First-principles data

| Crystal | Symmetry | System | Theory | Remark | Result | measured |
|---|---|---|---|---|---|---|
| monoclinic La2IBr2 | C2/m | - | HSE06 | - | calculated smallest direct band-gap energy E_g,dir 0.83 eV | - |
| rhombohedral CsBiCl6 | R-3m | - | r2SCAN+rVV10 | - | ρ 3.72 g/cc; formation energy ΔE_cp relative to the most competing phases 102 meV/atom; crystal binding energy relative to isolated atoms 2.61 eV per atom | - |
| orthorhombic Ca2YF7 | Immm | - | r2SCAN | - | shear elastic modulus 48 GPa; Young's modulus E 124 GPa | - |
| orthorhombic Po2S3 | Pnma | - | r2SCAN | - | formation energy per atom 0.0 eV per atom | - |
| B1 MgS | - | - | HSE06 | - | mean atomic volume 18 Å^3/atom | volume 17.61 Å³/atom (diffraction) |
| monoclinic ZrSe3 | P21/m | - | PBE | - | formation energy per atom -1.1 eV per atom | - |
| monoclinic Lu2CoTcO6 | P21/m | - | r2SCAN+U | - | maximum magnetic moment on an individual atom 2.54 Bohr magnetons; magnetisation μ_0M 0.00 T; magnetic energy difference ΔE = E_other − E_FM (lowest-energy other order) -46 meV per magnetic atom | - |
| monoclinic RbBi2F7 | C2 | - | r2SCAN | - | mean atomic volume 17 Å^3/atom | - |
| orthorhombic ScTi2CuB5 | Cmcm | - | r2SCAN | - | bulk modulus 203 GPa | - |
| orthorhombic BeSiO3 | C2221 | - | DD-r2SCANH | - | energy by which the lowest direct gap exceeds the band gap with the DD-r2SCANH functional 0.25 eV | - |
| monoclinic Rb3Pd2Sc3Se10 | Cm | spin-unpolarized | r2SCAN+rVV10 | - | formation energy per atom -1.3 eV per atom | - |
| triclinic NaFe2O4 | P-1 | - | r2SCAN+U+rVV10 | - | ρ 4.01 g/cc; formation energy ΔE_cp relative to the most competing phases 72 meV/atom | - |
| tetragonal CsCoF4 | P4/mmm | - | PBE | - | ρ 4.28 g/cc; formation energy ΔE_cp relative to the most competing phases 23 meV/atom; crystal binding energy relative to isolated atoms 3.91 eV per atom | - |
| tetragonal LaSF | P4/nmm | - | r2SCAN | - | ρ 5.51 g/cc; formation energy ΔE_cp relative to the most competing phases -43 meV/atom; crystal binding energy relative to isolated atoms 6.05 eV per atom | density 5.54 g/cm³ (tetragonal PbFCl type, 298 K, directly measured, not X-ray) |
| rhombohedral AgMnF3 | R3m | - | r2SCAN+U | - | maximum magnetic moment on an individual atom 4.19 Bohr magnetons; magnetisation μ_0M 0.00 T; magnetic energy difference ΔE = E_other − E_FM (lowest-energy other order) -31.4 meV per magnetic atom | - |
| half-Heusler LiInSn | F-43m | - | r2SCAN | - | ρ 5.26 g/cc; crystal binding energy relative to isolated atoms 2.71 eV per atom; total density of states (TDOS) at E_F 0.017 per eV per atom | - |
| monoclinic Ce4Ni15Al5 | P2/m | - | r2SCAN | the magnetic order is undecided | maximum magnetic moment on an individual atom 0.48 Bohr magnetons; magnetisation μ_0M 0.01 T; magnitude of the spin polarisation of the Fermi-level density of states 4 %; magnetic energy difference ΔE = E_other − E_FM (lowest-energy other order) 0.0 meV per magnetic atom | - |
| orthorhombic TlMnCl3 | Pnma | - | r2SCAN+U+rVV10 | - | mean atomic volume 25 Å^3/atom | - |
| GdYN2 | R-3m | - | PBE | - | net magnetic moment μ 1.8 μ_B/atom | - |
| Mn2Cu4InSn | P4/mmm | - | r2SCAN | - | net magnetic moment μ 1.0 μ_B/atom | - |
| orthorhombic MoF3 | Pnma | - | HSE06 | - | formation energy per atom -2.5 eV per atom | - |
| hexagonal SnMo3Se3 | P63/m | - | r2SCAN | - | formation energy per atom -0.3 eV per atom | - |
| orthorhombic Mn5As2Se2 | Pccm | - | r2SCAN | - | formation energy per atom -0.6 eV per atom | - |
| Ca4OI6 | P63mc | - | r2SCAN+rVV10 | - | calculated smallest direct band-gap energy E_g,dir 3.92 eV | - |
| monoclinic NaMnFeF7 | C2/c | - | PET-OMat, harmonic (on a structure that the potential relaxed and DFT didn't) | - | lowest zone-center optical phonon frequency (MLIP, imaginary shown as negative) -28 cm-1; maximum phonon frequency at Γ from a machine-learned interatomic potential (no NAC) 602 cm-1; lowest vibrational wavenumber among modes that double the unit cell (machine-learned force field, negative when imaginary) -7 cm-1; most negative phonon frequency (MLIP, 0 if no imaginary modes) -28 cm-1; highest phonon frequency from a machine-learned interatomic potential 634 cm-1 | - |
| trigonal ThOsI | P-3m1 | - | r2SCAN+rVV10 | - | ρ 9.78 g/cc; formation energy ΔE_cp relative to the most competing phases 50 meV/atom; crystal binding energy relative to isolated atoms 6.27 eV per atom; total density of states (TDOS) at E_F 0.54 per eV per atom | - |
| rhombohedral ScCr2Be6 | R-3m | - | r2SCAN | - | shear elastic modulus 123 GPa; Young's modulus E 269 GPa | - |
| monoclinic Cu3Be2I7 | C2 | spin-unpolarized | HSE06+D3 | - | calculated smallest direct band-gap energy E_g,dir 3.78 eV; ρ 5.51 g/cc | - |
| tetragonal SrMo2O4 | I41/amd | - | r2SCAN+U | - | ρ 5.64 g/cc; formation energy ΔE_cp relative to the most competing phases 45 meV/atom | - |
| Cs2CuBeF6 | P21/m | - | r2SCAN | - | formation energy per atom -2.8 eV per atom | - |
| K3Al2F9 | P4/mmm | - | r2SCAN | - | mean atomic volume 14 Å^3/atom | - |
| NaSnTeI | P4/mmm | - | HSE06 | - | calculated smallest direct band-gap energy E_g,dir 0.58 eV | - |